Simulation summary

Crystal	Symmetry	Case	Method	Result	measured
dicobalt germanide	Pnma	-	DFT-r2SCAN	magnetic moment per atom 0.57 μ_B/atom	-
tantalum monoboride (150)	Cmcm	-	DFT-r2SCAN	work function Φ 4.62 eV	TaB (Cmcm): work function = 2.9 eV
SiAsSe	C2/m	-	r2SCAN+rVV10	calculated density 4.14 g/cm³; formation energy ΔEcp relative to the most competing phases 57 meV per atom; atomisation energy per atom 3.78 eV/atom	-
O3-sodium chromium oxide	R-3m	-	r2SCAN+U	calculated density 4.37 g/cm³; formation energy ΔEcp relative to the most competing phases -162 meV per atom	-
boron(III) chloride	P63/m	-	HSE06+D3	average volume per atom 26.2 Å³/atom	volume = 26.21 Å³/atom (diffraction)
GaAlSb2	R3m	-	DD-RSH-CAM with spin-orbit coupling	computed DD-RSH-CAM minimum direct gap minus fundamental gap 0.00 eV	-
(HPOI3)(AsF6)	Pnma	-	DFT-HSE06	computed smallest direct band-gap energy Eg,dir 3.29 eV	-
Tl3BS3	P21/m	-	r2SCAN+rVV10	magnetic moment per atom 0.00 μ_B/atom	-
Mn3Co3Ga2	R3m	-	r2SCAN, quasi-harmonic to first order	r²SCAN orientation-averaged coefficient of linear thermal expansion at 300 K 12.1 10⁻⁶/K; r²SCAN mean coefficient of linear thermal expansion (CLTE) between 300 and 1000 K 13.0 10⁻⁶/K; average Grüneisen parameter at 300 K (r2SCAN) 1.62; constant-volume thermal pressure coefficient at 300 K from the r2SCAN functional 5.08 MPa/K	-
CaSc4O6 (025)	Cmcm	-	DFT-r2SCAN	E_surf 1.17 J m⁻²	-
Na3BP2	P21/c	-	DFT-HSE06	computed Eg 2.66 eV	-
Ca2TiSnGe2O10	P-1	-	DFT-r2SCAN	average volume per atom 12.4 Å³/atom	-
ScMo2O6	P42/mnm	-	DFT-r2SCAN	magnetic moment per atom 0.33 μ_B/atom	-
cotunnite-type CaH2	Pnma	-	derived from the RPA on formation and cohesion (on r2SCAN's orbitals)	RPA formation energy per H atom -0.955 eV	-
MnFe3O5	Cmcm	double counting: fixed, bands: pbesol, kelvin: 600	PBEsol+DMFT at 600 K with a fixed double counting, paramagnetic	DMFT gap in the paramagnetic phase 0.0 eV; largest persistent on-site moment along one axis in the paramagnetic DMFT solution 4.78 μ_B; maximum instantaneous local moment along a single axis (DMFT) 4.80 μ_B	-
Sb2Se (0001)	P-3m1	-	r2SCAN+rVV10	E_surf 0.21 J m⁻²	-
Ba2Ir5B4	Fmmm	-	DFT-r2SCAN	average volume per atom 15.2 Å³/atom	-
Zr9O2N4	P-3c1	-	DFT-r2SCAN	formation energy from the elements -1.83 eV/atom	-
chalcopyrite silver gallium diselenide	-	neutral Se vacancy	DFT-r2SCAN	vacancy formation energy of the most electronegative element 2.54 eV; change in net magnetic moment per vacancy 0.00 μ_B	-
SrMg2Ga2N4 (001)	C2/m	-	DFT-r2SCAN	E_surf 1.15 J m⁻²	-
Mn5Co2	R-3m	-	DFT-r2SCAN	modulus of rigidity 53 GPa; modulus of elasticity 138 GPa	-
MgAs2	I4122	-	DFT-r2SCAN	mass fraction released as As in the first step 57.4 %	-
Ti3NbC	C2/m	-	the RPA on the bulk modulus (on r2SCAN's orbitals)	RPA bulk modulus 151 GPa	-
perovskite TlCrO3	-	-	DFT-r2SCAN	calculated density 9.14 g/cm³; formation energy ΔEcp relative to the most competing phases 142 meV per atom; atomisation energy per atom 4.41 eV/atom	-